Simulation summary

When 211 MAX phase Ta2AlC is calculated with HSE06+D3, the lattice constant a is 3.045 Å and the lattice constant c is 13.684 Å. When it is measured, a = 3.07, c = 13.8 Å (MAX phase).
We ran PBE+D3 on alpha-zinc phosphide (P4_2/nmc, No. 137) and found that its lattice constant a is 7.990 Å and its lattice constant c is 11.260 Å. Experimentally, it has a = 8.09, c = 11.45 Å (tetragonal).
When zinc blende aluminum antimonide is calculated with vdW-DF2, the lattice constant a is 6.350 Å. Measurements on AlSb (F-43m) find a = 6.136 Å (sphalerite, 298 K).
We ran r2SCAN+D4 on columbite nickel niobate and found that its lattice constant a is 14.056 Å, its lattice constant b is 5.687 Å and its lattice constant c is 5.018 Å. Measurements on it find a = 14.032, b = 5.687, c = 5.033 Å (diffraction, on the paper's own axes).
When Ba2YbTaO6 (Fm-3m, No. 225) is calculated with revPBE, the lattice constant a is 8.527 Å. In experiments on it, a = 8.39 Å (diffraction).
When Er2CdS4 (Fd-3m, No. 227) is calculated with SCAN, the lattice constant a is 11.109 Å. In the lab, Er2CdS4 (Fd-3m) shows a = 11.135 Å (spinel).
When Sr3Cr2O8 (R-3m, No. 166) is calculated with LDA, the lattice constant a is 5.422 Å and the lattice constant c is 19.898 Å. In the lab, it shows a = 5.562, c = 20.221 Å (trigonal R-3m, single crystal, earlier single-crystal diffraction).
When Sr2PbO4-type cadmium stannate is calculated with LDA, the lattice constant a is 5.506 Å, the lattice constant b is 9.818 Å and the lattice constant c is 3.167 Å. In the lab, Cd2SnO4 (Pbam) shows a = 5.546, b = 9.888, c = 3.193 Å (diffraction, on the paper's own axes).